{"compound": "ScCl3", "space_group": "Pmmn", "method": "HSE06+BSE", "binding energy of the lowest direct exciton [eV]": 1.342, "energy of the lowest bright exciton [eV]": 3.359, "onset of strong absorption (10 per μm) [eV]": 3.252, "reflectance at 589 nm [%]": 11.44, "refractive index at 589 nm": 2.022}
{"compound": "NiAgCu6", "space_group": "Pmm2", "system": "+1% biaxial strain in the (010) plane", "method": "DFT-r2SCAN", "lattice constant a [Å]": 2.639, "lattice constant b [Å]": 8.346, "lattice constant c [Å]": 4.448, "density [g/cm³]": 9.285, "mean distance to the nearest neighbour [Å]": 2.509, "shortest distance from Ni to its first shell of neighbours [Å]": 2.469}
{"compound": "WSi", "space_group": "P4/nmm", "method": "DFT-HSE06", "remark": "doubtful: it includes the strain energy of another functional's geometry", "formation energy [eV per atom]": -0.3}
{"compound": "AgFe2SbTe4", "space_group": "I-42m", "method": "SevenNet-l3i5 (machine-learned potential)", "remark": "not the ground state; doubtful: it relaxed to a cell whose proportions differ from the given one's by over 8%", "bulk modulus [GPa]": 39}
{"compound": "Li4Ge2S5O", "space_group": "Cm", "method": "DFT-PBEsol", "hole mass (harmonic mean over directions) [m_e]": 0.885}
{"compound": "FeWSe4", "space_group": "P2/c", "method": "PET-OMat-S (machine-learned potential)", "remark": "without LO-TO splitting", "highest zone-center phonon [cm⁻¹]": 274}
{"compound": "Mg4IrAuIn2", "space_group": "P-6m2", "method": "DFT-PBEsol", "calculated band gap [eV]": 0.0}
{"compound": "TiIn2AlO6", "space_group": "R3", "system": "+1% biaxial strain parallel to (0001)", "method": "DFT-r2SCAN", "calculated band gap [eV]": 0.0}
{"compound": "ZnGaNO", "space_group": "Pca21", "method": "mBJ", "calculated band gap [eV]": 2.7}
{"compound": "CO2", "space_group": "Cmce", "method": "rVV10", "electron effective mass [electron masses]": 0.71}
{"compound": "Pt4AgPdGe2", "space_group": "Cm", "method": "DFT-PBEsol", "lattice constant a [Å]": 7.618, "lattice constant b [Å]": 7.777, "lattice constant c [Å]": 5.562, "density [g/cm³]": 15.58, "mean distance to the nearest neighbour [Å]": 2.515, "β of the conventional cell [°]": 132.5}
{"compound": "MgRh6Pt", "space_group": "C2/m", "system": "7.5 GPa", "method": "DFT-r2SCAN", "longest distance from Rh to its first shell of neighbours [Å]": 2.730, "change in volume [%]": -2.908}
{"compound": "Pb2STe", "space_group": "R3m", "system": "+1% biaxial strain parallel to (0001)", "method": "DFT-r2SCAN", "volume [Å³ per atom]": 31}
{"compound": "Sr2HgSn", "space_group": "Pm-3m", "method": "DFT-PBEsol", "formation energy [eV per atom]": -0.6}
{"compound": "Ga5C3N", "space_group": "P63mc", "system": "cell parameters taken from Al5C3N", "method": "PET-MAD-S 1.6+D3(BJ) (machine-learned potential)", "elastic constant C44 [GPa]": 100.5, "Poisson's ratio (Hill average)": 0.281, "longitudinal speed of sound in a polycrystal [km/s]": 7.533, "transverse speed of sound in a polycrystal [km/s]": 4.161, "elastic Debye temperature [K]": 617.2}
{"compound": "Ag5Al6", "space_group": "Immm", "method": "PET-OMat-S (machine-learned potential)", "remark": "doubtful: it relaxed to a cell whose proportions differ from the given one's by over 8%", "volume [Å³ per atom]": 18}
{"compound": "Mg2ZnGeO4", "space_group": "C2/m", "method": "DFT (LDA)", "hole mass (harmonic mean over directions) [m_e]": 1.589}
{"compound": "La7YO12", "space_group": "Pm", "method": "DFT-HSE06", "volume [Å³ per atom]": 15}
{"compound": "Mo4NiGaS8", "space_group": "F-43m", "method": "DFT-r2SCAN", "Poisson's ratio (Hill average)": 0.355, "longitudinal speed of sound in a polycrystal [km/s]": 5.993, "transverse speed of sound in a polycrystal [km/s]": 2.843, "elastic Debye temperature [K]": 368.1}
{"compound": "Sr4Cu6AlGa", "space_group": "Fmm2", "method": "PET-OMAD-S (machine-learned potential)", "volume [Å³ per atom]": 22}
{"compound": "tetragonal zircon BiVO4", "space_group": "I41/amd", "system": "+0.75% uniaxial strain along [001]", "lab value": "unstrained BiVO4 (I41/amd): volume 14.63 Å³/atom (diffraction)", "method": "DFT (LDA)", "volume [Å³ per atom]": 14}
{"compound": "InB5P3As3", "space_group": "Cm", "system": "applied [100]–[010] shear of +1.5%", "method": "SevenNet-0 (machine-learned potential)", "energy relative to the unstrained cell [meV/atom]": 0.406, "shear stress [GPa]": 0.603}
{"compound": "Y3Cd4Al2", "space_group": "C2/m", "method": "DFT-r2SCAN", "formation energy [eV per atom]": -0.4}
{"compound": "SeO3", "space_group": "P6322", "lab value": "SeO3 (P-421c): volume 15.32 Å³/atom (diffraction)", "method": "WC", "volume [Å³ per atom]": 9}
{"compound": "PdPt2NiGe2", "space_group": "P3m1", "system": "3 GPa", "method": "DFT (LDA)", "density of states within about 0.2 eV of the Fermi level [states/eV per atom]": 0.386}
{"compound": "Sr2Sb3AsP2", "space_group": "P1", "method": "DFT-HSE06", "density [g/cm³]": 4.910, "mean distance to the nearest neighbour [Å]": 2.598, "lattice constant a [Å]": 5.015, "lattice constant b [Å]": 7.201, "lattice constant c [Å]": 7.447}
{"compound": "CrIr3", "space_group": "P63/mmc", "system": "+0.75% uniaxial deformation along [0001]", "method": "DFT-r2SCAN", "remark": "doubtful", "volume [Å³ per atom]": 14}
{"compound": "SnIn2GeP4", "space_group": "Fmm2", "method": "DFT-r2SCAN", "density of states within about 0.2 eV of the Fermi level [states/eV per atom]": 0.093}
{"compound": "Sn8Ge3Pb5", "space_group": "Pm", "method": "DFT-r2SCAN", "density [g/cm³]": 6.561, "mean distance to the nearest neighbour [Å]": 2.784, "lattice constant a [Å]": 9.263, "lattice constant b [Å]": 4.582, "lattice constant c [Å]": 13.93, "β of the conventional cell [°]": 109.4}
{"compound": "Fe3CoNi4", "space_group": "P4/mmm", "method": "DFT-PBEsol", "formation energy [eV per atom]": 0.0}
{"compound": "Yb3InC", "space_group": "Pm-3m", "method": "WC", "remark": "doubtful: differences from other cells or methods may come from unequal k-meshes, smearings or other settings", "density of states within about 0.2 eV of the Fermi level [states/eV per atom]": 2.809}
{"compound": "Y2AuZn", "space_group": "Fm-3m", "method": "RPA@r2SCAN", "remark": "doubtful: it includes the strain energy of another functional's geometry", "formation energy [eV per atom]": -0.6}